GGA-PBE predicts that SnZnTeSe [R3m] (remark: doubtful: the gap is so narrow that the bands may be inverted) has a mean electron effective mass of 0.11 electron masses.
r2SCAN+D3(BJ) predicts that gray selenium has an energy relative to the P3221 structure of 0.00 meV/atom.
SevenNet-0+D3(BJ) (machine-learned potential) predicts that aluminum monoxycarbide (Al2CO) [P-6m2] (at 9 GPa) has a volume of 10.0 Å³ per atom.
GGA-PBEsol predicts that Ba2NbSnO6 [P4/mmm] (-1.5% biaxial strain in the (001) plane) has a lattice constant a of 4.086 Å, a density of 6.924 g/cm³, a mean distance to the nearest neighbour of 2.203 Å and a shortest distance from O to its first shell of neighbours of 2.012 Å.
GGA-PBEsol predicts that IrAl3 [Pmm2] has a bulk modulus of 157 GPa.
LDA (VWN) gives Hf3ZrO8 [Amm2] (+1.6% uniaxial strain along [100]) (remark: doubtful) a hole mass (harmonic mean over directions) of 1.211 m_e.
GGA-PBE predicts that CsKH4SO5 [Cm] has a calculated smallest direct gap of 4.343 eV.
GGA-PBE predicts that InGa2As3 [P63mc] has an elastic constant C44 of 26.84 GPa, a Poisson's ratio (Hill average) of 0.255, a Vickers hardness (empirical estimate) of 4.831 GPa, a longitudinal speed of sound in a polycrystal of 4.346 km/s, a transverse speed of sound in a polycrystal of 2.491 km/s and an elastic Debye temperature of 279.1 K.
DFT-LDA predicts that Rb2Ge2Cl3Br3 [P-4m2] (remark: without LO-TO splitting) has a highest zone-center phonon frequency of 214 cm⁻¹.
GGA-PBE predicts that In3GaN4 [Cm] has a volume of 15.3 Å³ per atom.
GGA-PBE predicts that TiNb2N3 [I4/mmm] (+2% uniaxial strain along [110], other dimensions held) has a mean distance to the nearest neighbour of 2.150 Å, a shortest distance from N to its first shell of neighbours of 2.114 Å and a longest distance from N to its first shell of neighbours of 2.233 Å.
r2SCAN+D3(BJ) gives beta-BiI [C2/m] (+3.6% biaxial strain in the (100) plane) an energy relative to the unstrained cell of 9.727 meV/atom and a mean in-plane stress, positive in tension of 1.001 GPa.
PET-OMat-S (machine-learned potential) predicts that YScAlN3 [Imm2] (-2% biaxial strain in the (010) plane) has a volume of 11.5 Å³ per atom.
GGA-PBEsol predicts that HfAu2 [I4/mmm] (at 8 GPa) has a change in volume of -4.010 %.
GGA-PBE predicts that TiCrC [P3m1] (on the lattice of TiWC) has a net magnetic moment of 0.27 μB per atom.
HSE06 hybrid DFT gives cuprite-type argentous oxide a calculated band gap of 1.24 eV. As measured, it has a band gap of 1.2 eV.
GGA-PBE gives L10 NiCu (+4.5% biaxial strain in the (100) plane, other dimensions held) a lowest optical phonon at the zone centre (negative if imaginary) of 152.2 cm⁻¹.
PET-OMat-S (machine-learned potential) gives an isolated sheet of cadmium(II) fluoride (CdF2) (+0.8% uniaxial strain along a shortest lattice vector) (remark: without LO-TO splitting) a highest zone-center phonon frequency of 293 cm⁻¹.
MACE-MPA-0 (machine-learned potential) gives BaSrTiZrO6 [F-43m] a lowest optical phonon at the zone centre (negative if imaginary) of -73.53 cm⁻¹.
GGA-PBEsol gives RuCoSi4 [R-3m] a density of states within about 0.4 eV of the Fermi level of 0.399 states/eV per atom.
HSE06 hybrid DFT predicts that germanium oxide (GeO2) [P6422] (on the lattice of TiO2) has a calculated smallest direct gap of 3.353 eV. Measurements on unstrained GeO2 (rutile, P42/mnm) find a band gap of 4.68 eV (10 K, optical absorption).
EAM (force field) gives Fe2Co3Pt3 [P-4m2] (+1.6% biaxial strain in the (001) plane) a volume of 12.4 Å³ per atom.
GGA-PBE predicts that Cs2HgF4 [I4/mmm] (-1.5% biaxial strain in the (001) plane) has a calculated smallest direct gap of 3.606 eV.
PBE+D3(BJ) predicts that WMo2VSe8 [P-6m2] has a net magnetic moment of 0.07 μB per atom.
GFN1-xTB (tight binding) gives SiGe15 [P3m1] (-1% biaxial strain in the (0001) plane) an energy relative to the unstrained cell of 2.234 meV/atom and a mean in-plane stress, positive in tension of -1.482 GPa.
GGA-PBEsol gives HgZnS2 [P3m1] (+2% biaxial strain in the (11-20) plane, other dimensions held) (remark: doubtful: the gap is so narrow that the bands may be inverted) a mean electron effective mass of 0.05 electron masses.
r2SCAN+rVV10 gives boron nitride (BN) [P-6m2] (+1% biaxial strain in the (0001) plane) an energy relative to the unstrained cell of 5.838 meV/atom and a mean in-plane stress, positive in tension of 10.88 GPa.
WC predicts that Ta5NbRu6 [C2/m] (at 4 GPa) has a density of states within about 0.4 eV of the Fermi level of 0.840 states/eV per atom.
r2SCAN meta-GGA gives an isolated sheet of HfTaSe4 a work function of 4.91 eV.
GGA-PBE gives PZT 50/50 (Pb2ZrTiO6) [Amm2] (-1.5% biaxial strain in the (001) plane) (remark: doubtful) a lattice constant c of 9.473 Å.
r2SCAN meta-GGA gives TaNb2VO10 [Amm2] (remark: doubtful) a hole mass (harmonic mean over directions) of 2.592 m_e.
GGA-PBEsol predicts that WSO6 [P4/mmm] has a volume of 12.1 Å³ per atom.